Calculated properties

We ran sX-LDA on Mg$_{2}$TaSe$_{3}$ (#164) and found that its calculated band gap is 0.00 eV.
When RbCuMnTe$_{2}$ (#119) is calculated with HSE12s, the calculated band gap is 2.02 eV.
When CrPt$_{2}$Sn (#225) is calculated with HSE06 (remark: not the ground state), the calculated band gap is 0.00 eV.
When KCu$_{3}$S$_{2}$ (#166) is calculated with HSE06, the calculated band gap is 1.17 eV. Experimentally, KCu3S2 (C2/m) has a band gap of 1.46 eV (powder, UV-vis absorption).
When mercury selenide (#154) (under uniaxial strain of +2.4% in the [1$\bar{1}$00] direction, other dimensions fixed) is calculated with HSE06, the calculated band gap is 2.13 eV. Experimentally, unstrained HgSe (F-43m) has a band gap of 0.0 eV (zero-gap material).
When C6H2Ga2Cl2O4 (P-1) (+1.6% uniaxial strain along [100]) is calculated with vdW-DF2, the calculated band gap is 1.24 eV.
When RuNiCu (#44) is calculated with optB88-vdW, the calculated band gap is 0.00 eV.
We ran rev-vdW-DF2 on Bi$_{2}$Ga$_{2}$S$_{3}$Te$_{3}$ (#160) and found that its calculated band gap is 0.00 eV.
When FeCo$_{3}$Ni$_{3}$ (#176) ((0001)-plane biaxial strain: -2.4%) is calculated with HSE06, the calculated band gap is 0.00 eV.
When Mo$_{4}$HfSiN$_{2}$ (#187) is calculated with HSE12s, the calculated band gap is 0.00 eV.
When Mg$_{2}$Mn$_{2}$S$_{3}$Se (#8) is calculated with M06-2X, the calculated band gap is 5.24 eV.
When W$_{2}$NiPt (#63) is calculated with HSE06, the calculated band gap is 0.00 eV.
When SrRh$_{4}$P$_{3}$ (#123) (applied [110]–[001] shear of +2.4%) is calculated with MS1, the calculated band gap is 0.00 eV.
We ran PBEsol on CaAg$_{6}$Sb$_{2}$ (#123) and found that its calculated band gap is 0.00 eV.
When K$_{2}$TeCl$_{4}$Br$_{2}$ (#139) is calculated with DD-RSH-CAM, the calculated band gap is 4.06 eV.
When SbSiSe (P4/nmm) is calculated with LDA (VWN), the calculated band gap is 0.00 eV.